With r2SCAN+U, we obtain for ScAlB2O6 (space group R-3, #148) (spin-unpolarized) a V/N of 8.9 Å³/atom.

With HSE06, we obtain for Rb2Zn5Sb4 (space group Cmcm) a V/N of 27.2 Å³/atom. As measured, Rb2Zn5Sb4 (Cmcm) has a volume of 26.49 Å³/atom (200 K, diffraction).

Calculations on Al2MgSiN4 (space group Pmn2_1, #31) with r2SCAN+rVV10 yield a V/N of 10.4 Å³/atom.

Calculations on Sc7O2N5 (space group R-3m, #166) with r2SCAN yield a V/N of 11.3 Å³/atom.

With r2SCAN, we obtain for Ge3NbN5 (space group P-3m1) a V/N of 12.3 Å³/atom.

With r2SCAN, we obtain for Gd3O3N (space group R3m) a V/N of 14.7 Å³/atom.

Calculations on VMoTe2Cl2 (space group P3m1) with r2SCAN+rVV10 yield a V/N of 23.9 Å³/atom.

Calculations on MgMo2O7 (space group P21/c) with HSE06 yield a V/N of 16.2 Å³/atom. When MgMo2O7 (P21/c) is measured, the volume is 15.68 Å³/atom (diffraction).

With r2SCAN, we obtain for GaGe6As (space group I-42m, #121) a V/N of 23.0 Å³/atom.

Calculations on AlSBr (space group Pna2_1, #33) with HSE06+D3 yield a V/N of 27.2 Å³/atom.

With r2SCAN, we obtain for TaHfCu6Te7I (space group R3m, #160) a V/N of 27.3 Å³/atom.

Calculations on AlIn3N4 (space group Cm, #8) with r2SCAN+rVV10 yield a V/N of 14.1 Å³/atom.

With revTPSS, we obtain for Ag2SrSiSe4 (space group I-42m, #121) a V/N of 24.7 Å³/atom.

With r2SCAN+rVV10, we obtain for AgBi3 (space group Imm2) a V/N of 28.8 Å³/atom.

Calculations on Ta2Hf2O9 (space group C2/c, #15) with r2SCAN yield a V/N of 12.3 Å³/atom.

Calculations on Y3N2S (space group P-3m1, #164) with r2SCAN yield a V/N of 16.7 Å³/atom.

Calculations on CuTlS (space group P4/nmm, #129) with r2SCAN+rVV10 yield a V/N of 20.5 Å³/atom.

With r2SCAN+rVV10, we obtain for Ge2Te3 (space group C2, #5) (spin-unpolarized) a V/N of 33.8 Å³/atom.

With r2SCAN, we obtain for Sc2SbTe (space group R-3m, #166) a V/N of 25.6 Å³/atom.

Calculations on Zn2Cu4Ca (space group Pnma, #62) with r2SCAN yield a V/N of 14.8 Å³/atom.

With r2SCAN+U, we obtain for vanadium(IV) oxide (VO2) (space group I4/m, #87) a V/N of 12.0 Å³/atom. In the lab, VO2 (P21/c) shows a volume of 9.84 Å³/atom (diffraction).

Calculations on RhSiSe (space group P21/c) with r2SCAN+rVV10 yield a V/N of 17.0 Å³/atom.

Calculations on GaZnScGe (space group Pmmm, #47) with r2SCAN yield a V/N of 16.8 Å³/atom.

With r2SCAN, we obtain for TaHfC2 (space group I4_1/amd, #141) a V/N of 11.7 Å³/atom.

With r2SCAN, we obtain for BeNi17Ge6 (space group P4/nmm, #129) a V/N of 10.9 Å³/atom.

With HSE06, we obtain for RbGaSi7P2 (space group P21/c) a V/N of 21.6 Å³/atom.

Calculations on Pb2Ca3Si3O11 (space group P3, #143) with r2SCAN yield a V/N of 14.6 Å³/atom.

With r2SCAN+rVV10, we obtain for V3NbO10 (space group I4/mmm, #139) a V/N of 12.2 Å³/atom.

With r2SCAN+U, we obtain for NbFePb2O6 (space group R3, #146) a V/N of 13.0 Å³/atom.

With r2SCAN+U, we obtain for CrNdTeO6 (space group P-31c, #163) a V/N of 13.1 Å³/atom.

Calculations on scandium sesquioxide (Sc2O3) (space group R-3c, #167) with r2SCAN yield a V/N of 11.7 Å³/atom. Measurements on Sc2O3 (Ia-3) find a volume of 11.80 Å³/atom (diffraction).

With r2SCANh, we obtain for Ca7C3N6F8 (space group R-3m, #166) a V/N of 14.0 Å³/atom.